compound; symmetry; system; observed; functional; remark; result
ZrCaC4; No. 2; +2.4% (001) biaxial strain; -; DFT-PBEsol; -; "lattice constant a 3.600 Å; lattice constant b 4.009 Å; lattice constant c 6.282 Å; density 3.837 g/cm³; mean distance to the nearest neighbour 1.664 Å; shortest distance from Zr to its first shell of neighbours 2.277 Å"
hcp lanthanum; -; +1.6% (0001) biaxial strain; unstrained La (Fm-3m): volume 37.30 Å³/atom (diffraction); revPBE+D3(BJ); -; volume 37 Å³ per atom
Ni2PAsS2; No. 4; -1% (001) biaxial strain; -; DFT-PBE; -; volume 15 Å³ per atom
Ga2MnTi; No. 65; +2.25% (001) biaxial strain; -; DFT-PBE; -; "density of states within about 0.2 eV of the Fermi level 0.685 states/eV per atom; spin polarisation near the Fermi level 8.37 %; largest spin moment on one atom 2.560 μB"
1T-FeCl2; P-3m1; -; FeCl2 (lawrencite, R-3m): density 3.16 g/cm³ (specific gravity); rev-vdW-DF2; -; "lattice constant a 3.472 Å; lattice constant c 5.819 Å; density 3.464 g/cm³; mean distance to the nearest neighbour 2.449 Å"
Sn2ZnCdO6; No. 146; -; -; DFT-PBEsol; -; formation energy -1.5 eV per atom
Au7NaO4; No. 12; -; -; DFT-r2SCAN; -; formation energy -0.2 eV per atom
Cu4Pt; No. 71; +1.6% (001) biaxial strain; -; DFT-PBEsol; -; "longest distance from Pt to its first shell of neighbours 2.707 Å; strain normal to the (001) plane -1.455 %"
AlGaN2; No. 156; +1% (0001) biaxial strain; -; HSE06@PBE; -; computed smallest direct gap 4.120 eV
Cr2Ti5N7; No. 12; C2/m-type order, 38% pairs of dissimilar atoms; -; DFT-PBEsol; -; computed band gap 0.0 eV
PdSc2SnO6; P-6m2; -; -; MACE-MPA-0 (machine-learned potential); -; volume 13 Å³ per atom
H2CdO2; -; free-standing 2D crystal, biaxially strained in plane by +1%; -; DFT-r2SCAN; -; ionization potential 4.7 eV
NbTiN2; No. 187; pressure: 4 GPa; -; PET-OMat-S (machine-learned potential); -; volume 10 Å³ per atom
MoZr3Ta2C6; No. 156; -; -; PET-OMAD-S (machine-learned potential); -; lowest optical phonon at the zone centre (negative if imaginary) 75.30 cm⁻¹
WZr2C; No. 194; -; -; DFT-PBEsol; -; formation energy -0.2 eV per atom
FeRhGe; P-62m; -; -; WC; -; net magnetic moment 1.0 μB per atom
NiCo2Si6; No. 139; -1% (100) biaxial strain; -; DFT-PBE; -; "density of states within about 0.2 eV of the Fermi level 0.245 states/eV per atom; energy relative to the unstrained cell 2.814 meV/atom; mean in-plane stress, positive in tension -3.304 GPa"
InAgAsCl; No. 24; -1.5% (001) biaxial strain; -; DFT-PBEsol; -; "lattice constant a 6.036 Å; lattice constant b 6.455 Å; lattice constant c 11.07 Å; density 5.131 g/cm³; mean distance to the nearest neighbour 2.562 Å; shortest distance from Cl to its first shell of neighbours 2.691 Å"
iron selenide; No. 67; -1.2% (001) biaxial strain; -; rev-vdW-DF2; -; "density of states within about 0.4 eV of the Fermi level 0.666 states/eV per atom; largest spin moment on one atom 1.346 μB; energy relative to the unstrained cell 2.242 meV/atom; mean in-plane stress, positive in tension -1.611 GPa"
L12 FeNi3; Pm-3m; -; -; MEAM (force field); -; lowest optical phonon at the zone centre (negative if imaginary) 207.6 cm⁻¹
BiLiO2; No. 187; -; -; HSE06@PBE; -; computed smallest direct gap 2.163 eV
TaMoS4; No. 187; -; -; PBE+D3(BJ); -; volume 18 Å³ per atom
GeHf2N4; No. 11; -; -; AM05; doubtful; hole mass (harmonic mean over directions) 1.306 m_e
WTiCN; No. 160; -; -; DFT-PBEsol; -; volume 10 Å³ per atom